First-principles data

Compound & Space group & System & Functional & Result & measured \\
\hline
rhombohedral Zr2IrCo & R-3m & +1.5% shear strain between [110] and [001] & hybrid DFT (HSE06) & average DOS within approximately ±0.4 eV of the Fermi level 0.337 states/eV per atom; maximum spin magnetic moment on a single atom 1.852 μB & - \\
orthorhombic CoAg2Ni6Cu6 & Fmm2 & at 2 GPa & DFT (r2SCAN) & average DOS within approximately ±0.4 eV of the Fermi level 0.703 states/eV per atom; spin polarisation near the Fermi level -57.28 %; maximum spin magnetic moment on a single atom 1.934 μB & - \\
tetragonal V2Ni3Zn & P4/mmm & - & DFT (PBEsol) & average DOS within approximately ±0.4 eV of the Fermi level 0.790 states/eV per atom & - \\
orthorhombic TiMoGe & Pnma & - & hybrid DFT (HSE06) & average DOS within approximately ±0.4 eV of the Fermi level 0.362 states/eV per atom & - \\
tetragonal HfZrNb2Ga2 & P4/nmm & - & DFT (PBEsol) & average DOS within approximately ±0.4 eV of the Fermi level 0.752 states/eV per atom; ΔE vs. P4/mmm order -0.357 meV per atom & - \\
cubic carbon dioxide (CO2) & Fm-3m & at 6 GPa & DFT (r2SCAN) & average DOS within approximately ±0.4 eV of the Fermi level 0.582 states/eV per atom & - \\
wolframite-type iron tungstate & - & +2.25% biaxial strain in the (001) plane & MVS & average DOS within approximately ±0.4 eV of the Fermi level 0.447 states/eV per atom; spin polarisation near the Fermi level -99.54 %; maximum spin magnetic moment on a single atom 3.758 μB & FeWO4 (P2/c): ordered moment 4.75 μB (for Fe, at 30 K, by neutron diffraction, on a powder) \\
monoclinic TaNb2Mo2W6 & Cm & -3% biaxial strain in the (100) plane, other dimensions held & DFT (PBEsol) & average DOS within approximately ±0.4 eV of the Fermi level 0.429 states/eV per atom; energy relative to the unstrained structure 62.37 meV per atom; average in-plane stress (σ_xx + σ_yy)/2 (tensile > 0) -22.37 GPa & - \\